{"compound": "(0 0 1) C54 TiSi₂ surface", "space_group": "Fddd, No. 70", "system": "t_film = 6.4 Å", "method": "PBEsol", "surface energy [J/m2]": 2.14}
{"compound": "(1 0 0) Co₄Ir surface", "space_group": "C2/m, No. 12", "system": "t_film = 10.9 Å", "method": "PBE", "work function [eV]": 4.58}
{"compound": "ordered Zr₀.₂₅Ti₀.₇₅N", "space_group": "Pm3̄m, No. 221", "system": "neutral Zr(Ti) center, periodic cell with 32 atoms", "method": "PBEsol", "mean outward shift of the defect site's first shell of neighbours [Å]": 0.057, "largest shift of a host atom [Å]": 0.058}
{"compound": "ordered Sn₀.₇₅Si₀.₂₅O₂", "space_group": "Cmmm, No. 65", "method": "PBEsol", "lattice constant a [Å]": 6.530, "lattice constant b [Å]": 6.542, "lattice constant c [Å]": 6.175, "density [g/cm³]": 6.449, "mean distance to the nearest neighbour [Å]": 1.909, "mean distance from Si to its 6 nearest neighbours [Å]": 1.827}
{"compound": "(1 0 0) MnCdS₂ surface", "space_group": "Pmn2₁, No. 31", "system": "t_film = 4.1 Å", "method": "PBEsol", "ionization energy [eV]": 5.11}
{"compound": "cubic perovskite YAlO3", "space_group": "Pm-3m", "method": "HSE06@PBE", "theoretical band gap [eV]": 4.70}
{"compound": "(0 0 1) Si surface", "space_group": "C2/m, No. 12", "system": "H-capped slab of thickness 11.1 Å", "method": "PBEsol", "ionization energy [eV]": 4.86}
{"compound": "VNb₄S₈", "space_group": "P6₃/mmc, No. 194", "system": "neutral Vac(Nb) center (site 2 of 2), 26-atom supercell, elemental reference states", "method": "SevenNet-l3i5 (machine-learned potential)", "formation energy [eV]": 4.95}
{"compound": "Nb₂Ta₂Y₃LaO₁₆", "space_group": "C2, No. 5", "method": "HSE06", "remark": "doubtful: it includes the strain energy of another functional's geometry", "energy of mixing from La2TaNbO8 and Y2TaNbO8 in the C2 structure [meV/atom]": 9.658}
{"compound": "(112̄0) hexagonal-diamond Ge surface", "system": "H-capped slab of thickness 10.0 Å", "method": "SCAN", "ionization energy [eV]": 4.57}
{"compound": "WSSe", "space_group": "Cm", "system": "sheet, 2 layers", "experiment": "WSSe (P3m1): optical gap 1.9 eV (film, 1 layer, 0 K, photoluminescence)", "method": "r2SCAN+rVV10", "theoretical band gap [eV]": 1.43}
{"compound": "wurtzite ZnSe", "space_group": "P6₃mc, No. 186", "experiment": "volume 22.39 Å³/atom (diffraction)", "method": "LDA", "volume [Å³/atom]": 21.8}